Computed values

| Formula | Symmetry | Method | Result | measured |
|---|---|---|---|---|
| demicheleite-(Br) (BiSBr) | Pnma | optB88-vdW | a 8.286 angstrom; lattice constant b 4.092 angstrom; lattice constant c 9.905 angstrom | a = 8.02, b = 4.01, c = 9.7 Å (diffraction, on the paper's own axes) |
| pyrope garnet Mg3Al2Si3O12 | - | MS2 | elastic constant C33 298 GPa; elastic constant C44 90.3 GPa; elastic constant C66 90.3 GPa | C44 91.6 GPa (pyrope, garnet, single crystal, 298 K) |
| chromium gallium carbide | P63/mmc, no. 194 | PBEsol | ΔHf -0.20 eV per atom | - |
| cubic potassium tantalum oxide | - | r2SCAN | shear modulus of a randomly oriented polycrystal 136 GPa; effective isotropic Young modulus Y 336 GPa; isotropic Poisson ratio ν 0.235; elastic constant C11 468 GPa; elastic constant C12 83.0 GPa; elastic constant C13 83.0 GPa | shear modulus 124 GPa, Young's modulus 316 GPa, Poisson's ratio 0.27, C11 434.4 GPa (cubic perovskite, single crystal, Brillouin scattering), C12 103 GPa (cubic, single crystal, 298 K) |
| NaBaP3O9 | P212121 | LAK | a 5.731 angstrom; lattice constant b 11.097 angstrom; lattice constant c 12.293 angstrom | a = 5.785, b = 11.055, c = 12.278 Å (diffraction, on the paper's own axes) |
| caesium silver bismuth bromide | Fm-3m, no. 225 | LDA | highest phonon frequency as q → 0 including the nonanalytic term 190 cm⁻¹ | - |
| CsCl-type ammonium chloride | P-43m, no. 215 | HSE06+D3 | ΔHf -0.71 eV per atom | NH4Cl (sal ammoniac, Pm-3m): formation enthalpy -75.15 kcal/mol |
| sodium bromate | P213, no. 198 | optB88-vdW | a 6.680 angstrom | a = 6.72 Å (G0_1 (NaClO3 type), diffraction) |